Computed values

PBEsol run on WSi3O8 (space group #5) (remark: doubtful: a missing or small moment may come from starting with too little spin, or none) finished: volume = 16.4 Å³/atom
RPBE run on Ti (space group Fm-3m) finished: volume = 17.9 Å³/atom; vs experimental value: Ti (P63/mmc): volume = 17.66 Å³/atom (diffraction)
GFN1-xTB (tight binding) run on ordered Ga0.5Al0.5As (space group #156), (0001) biaxial strain, ε = -0.75% finished: volume = 22.6 Å³/atom
LDA run on RhCo (space group P-6m2), +2% biaxial strain in the (0001) plane (remark: doubtful) finished: volume = 12.2 Å³/atom
PET-OMAD-S (machine-learned potential) run on CuZr (space group #8), (010) biaxial strain, ε = -3% finished: volume = 16.5 Å³/atom
rev-vdW-DF2 run on ordered W0.25Mo0.75Se0.25Te1.75 (space group #156), -3% [11-20] uniaxial strain finished: volume = 24.3 Å³/atom
r2SCAN run on ordered NbVW0.5Mo0.5 (space group #12) finished: volume = 16.2 Å³/atom
PET-OMat-S (machine-learned potential) run on ordered NaSbTe0.5Se1.5 (space group #6) finished: volume = 28.0 Å³/atom
PET-MAD-S 1.6 (machine-learned potential) run on BaIr2B2 (space group I4/mmm) finished: volume = 17.8 Å³/atom
rigid-ion Morse (force field) run on CaMnO2 (space group #12) finished: volume = 12.3 Å³/atom
LDA run on ordered Hf0.4Zr0.6O2 (space group #166), under 2 GPa pressure finished: volume = 10.5 Å³/atom
PBE+D3(BJ) run on ordered SbCl1.5Br1.5 (space group #6) finished: volume = 33.1 Å³/atom
r2SCAN run on ordered Si0.5Ge0.25Sn0.25 (space group #6) finished: volume = 24.2 Å³/atom
r2SCAN run on CsCl-type CsBr (space group #221), under 2 GPa pressure finished: volume = 36.6 Å³/atom
PBE+D3(BJ) run on ordered W0.25Mo0.75S2 (space group #44), (010) biaxial strain, ε = +0.8% finished: volume = 17.5 Å³/atom
PBE run on Li2MnV3O8 (space group #160), -1.5% [0001] uniaxial strain finished: volume = 10.2 Å³/atom
PBE run on Ta4GaTe4Se4 (space group #216) finished: volume = 25.7 Å³/atom; vs experimental value: volume = 24.51 Å³/atom (295 K, diffraction)
PBEsol run on NaTiNBr (space group #160) finished: volume = 15.8 Å³/atom
LDA run on Rb2BiNbO6 (space group #225) finished: volume = 13.8 Å³/atom
PET-OMAD-S (machine-learned potential) run on ZrTi4Nb3N8 (space group #160), under 10 GPa pressure finished: volume = 9.7 Å³/atom
PBE+D3(BJ) run on ordered W0.5Mo0.5S1.75Se0.25 (space group #8), (100) biaxial strain, ε = +2.4% finished: volume = 18.4 Å³/atom
r2SCAN run on LaInPb (space group #109) finished: volume = 31.9 Å³/atom
r2SCAN run on Ti4Co7Ge3Si3 (space group #160), under 8 GPa pressure finished: volume = 12.0 Å³/atom
PBEsol run on ordered Na2Mg0.5Cd0.5 (space group #97) finished: volume = 30.8 Å³/atom
MACE-MPA-0 (machine-learned potential) run on GaAl5N6 (space group #156) finished: volume = 10.8 Å³/atom
PBE run on LiInO2 (space group #141), +1% [001] uniaxial strain finished: volume = 11.6 Å³/atom
PBE run on NdFeB3C (space group #55) finished: volume = 10.0 Å³/atom
Stillinger-Weber (force field) run on ordered Cd0.25Zn0.75Te (space group #156) finished: volume = 29.7 Å³/atom
PBEsol run on InGaZnO4 (space group #160), -3% [0001] uniaxial strain finished: volume = 11.6 Å³/atom
LDA run on 1T-SnSe2 (space group P-3m1) finished: volume = 24.9 Å³/atom; vs experimental value: volume = 25.73 Å³/atom (diffraction)
PBEsol run on MnFeNi6 (space group #225) finished: volume = 10.7 Å³/atom
PBE run on BiAlO3 (space group R32) finished: volume = 12.5 Å³/atom